First-principles data

Calculations on the (001) surface of MgC2 (space group I4/mmm) (16.9 Å film) with r²SCAN yield a calculated E_g (direct) of 2.639 eV.
With PBE0@PBE, we obtain for the (111) vacancy-ordered double perovskite Cs₂TeI₆ surface (6.7 Å thick) a calculated E_g (direct) of 3.165 eV.
Calculations on Cu₄OS (space group P4̄3m) with PBEsol yield a calculated E_g (direct) of 1.068 eV.
With HSE06@PBE, we obtain for the (11-20) surface of ilmenite-type ZnGeO3 (space group R-3) (10.0 Å film) (remark: doubtful: the cells may differ in a second way, such as a distortion that only some of them made, so their differences needn't come from the stated change) a calculated E_g (direct) of 3.587 eV.
Calculations on a two-dimensional crystal of beta-GaSe (thickness of 2 layers) with HSE06+D3(BJ) yield a calculated E_g (direct) of 2.426 eV. When bulk GaSe (P63/mmc) is measured, the smallest direct gap is 1.97 eV (powder, diffuse reflectance).
Calculations on the (0001) surface of GaAlO3 (space group R-3) (13.4 Å film) with PBE0@PBE yield a calculated E_g (direct) of 6.057 eV. As measured, GaAlO3 (alloy, R-3c) has a band gap of 6.45 eV (film, XPS energy-loss onset).
With r²SCAN, we obtain for the (100) t-HfO₂ surface (7.1 Å thick) a calculated E_g (direct) of 4.305 eV. As measured, bulk HfO2 (monoclinic, P21/c) has a smallest direct gap of 5.61 eV (powder, 300 K, diffuse reflectance).
Calculations on the (112̄0) In₅PAs₄ surface (space group R3m) (6.4 Å thick) with r²SCAN yield a calculated E_g (direct) of 1.075 eV.
With PBE, we obtain for cristobalite-type BAsO₄ a calculated E_g (direct) of 4.981 eV.
Calculations on the (0001) surface of SnO2 (space group P3221) (10.4 Å film) with PBEsol+D3 yield a calculated E_g (direct) of 1.810 eV. In the lab, bulk SnO2 (rutile, P42/mnm) shows a band gap of 3.7 eV (0 K).
With HSEsol, we obtain for Bi₂OS₂ (space group P4/nmm) a calculated E_g (direct) of 1.175 eV. In experiments on it, the band gap is 0.99 eV (tetragonal layered, CeOBiS2 type, powder, diffuse reflectance).
Calculations on the (010) CdZnSe₂ surface (space group Cm) (6.2 Å thick) with PBE0@PBE yield a calculated E_g (direct) of 3.525 eV. In the lab, bulk CdZnSe2 (alloy, F-43m) shows a band gap of 2.1 eV (experimental value quoted from Adachi's 2009 compilation).